Calculated properties

WC predicts that ordered Cd₀.₅Zn₀.₅S in P3m1 has a calculated band gap of 1.2 eV.
BEEF-vdW gives 312 MAX phase SnHf₃C₂ (with the lattice vectors of Hf₃GaC₂) a calculated band gap of 0.0 eV.
r²SCAN+D3(BJ) predicts that Sn₂Al₃IrScY₂ in Amm2 (with the lattice vectors of Y₂ScIrGa₃Sn₂) has a calculated band gap of 0.0 eV.
HSE03 predicts that Ru₃Ag₃Co₂ in Amm2 has a calculated band gap of 0.0 eV.
HSE06 predicts that InGaAs2 in R-3m (+0.75% biaxial strain in the (11-20) plane) has a calculated band gap of 0.0 eV. Experimentally, Ga0.5In0.5As (alloy) has a band gap of 0.8 eV (polycrystal, 100 K, direct, n = 5e16 to 2.5e18 cm-3, photoconductivity).
r²SCANh predicts that Zn₂SiO₄-II (7.5 GPa) has a calculated band gap of 4.6 eV. When Zn2SiO4 (willemite, R-3) at ambient pressure is measured, the band gap is 5.4 eV.
HSE06+D3(BJ) predicts that TeSe₂ in Pa-3 has a calculated band gap of 0.0 eV.
HSE06 predicts that Nb₆HfC₂N₅ in Imm2 has a calculated band gap of 0.0 eV.
HSE06 predicts that LaLi2Au3 in P4/mmm has a calculated band gap of 0.0 eV.
r²SCAN gives CdIr₂Sc in Fm-3m a calculated band gap of 0.0 eV.
PBE0 gives MgBeZn2Se4 in Aem2 a calculated band gap of 3.7 eV.
HSE06 gives MnAu₃NaTe₄ in P-43m (with the lattice vectors of NaAu₃TiTe₄) a calculated band gap of 0.0 eV.
r²SCAN gives BaSrLa2N2O2 in R3m (R3m order with 30% unlike pairs) (remark: doubtful: the gap is so narrow that the bands may be crossed or inverted) a calculated band gap of 0.1 eV.
PBEsol gives PbCd₃S₂Te₂ in Pm (with the lattice vectors of Cd₃HgS₂Te₂) a calculated band gap of 0.2 eV.
PBEsol gives NbCu₃O₄ in I-42m a calculated band gap of 0.0 eV.
HSE06 predicts that Bi₂Lu₂Cs₂S in I4/mmm (ε_[100] = +2.4%, uniaxial) has a calculated band gap of 0.0 eV.
PBEsol gives Zn₂Mg₂Se₃Te in C2 a calculated band gap of 1.7 eV.
HSE06 predicts that Pd₃CaGe in Imma (with the lattice vectors of BaPd₃Ge) has a calculated band gap of 0.0 eV.
r²SCAN gives Al₂B₃N₅ in I-4m2 a calculated band gap of 3.1 eV.
B3PW91 predicts that SnBi4S7 in Cm (-4.5% uniaxial strain along [100], other dimensions held) has a calculated band gap of 1.2 eV.
B1WC predicts that PbSrH₂O₂ClBr in P3m1 (+1.6% strain along [11-20], no Poisson relaxation) has a calculated band gap of 4.1 eV.
evGW0@PBEsol predicts that C₂Cl₄N₃P in Cmcm has a calculated band gap of 6.3 eV.
r²SCAN+rVV10 gives Cr₂B in I4/mcm a calculated band gap of 0.0 eV. Experiment gives it a band gap of 0 eV (tetragonal, metallic, no gap).
LDA gives ZnCr in Pm-3m a calculated band gap of 0.0 eV.
HSEsol predicts that InGa2AlAs4 in P-42m has a calculated band gap of 1.4 eV.
evGW@r²SCAN predicts that Ti₂BaO₅ in Pnma ((100) plane strained biaxially by -0.75%) has a calculated band gap of 5.6 eV. Measurements on unstrained Ti2BaO5 (C2) find a band gap of 3.4 eV (single crystal, optical absorption edge).
AM05 predicts that ordered LaSe₀.₈S₀.₂ in I4/mmm has a calculated band gap of 0.0 eV.
DD-RSH-CAM predicts that CGa₄Cl₆O in R3m (1 GPa) has a calculated band gap of 4.6 eV.
PBE0 gives In3AlSbP2As in Ima2 (+2% biaxial strain in the (001) plane, other dimensions held) a calculated band gap of 1.3 eV.
r²SCAN0 predicts that Li2AuTaSe2S2 in Fmm2 has a calculated band gap of 2.2 eV.
HSE03 predicts that Mg₃Co₂Y in P6/mmm has a calculated band gap of 0.0 eV.
vdW-DF-cx gives CaSnAs2O8 in C2/m a calculated band gap of 2.0 eV.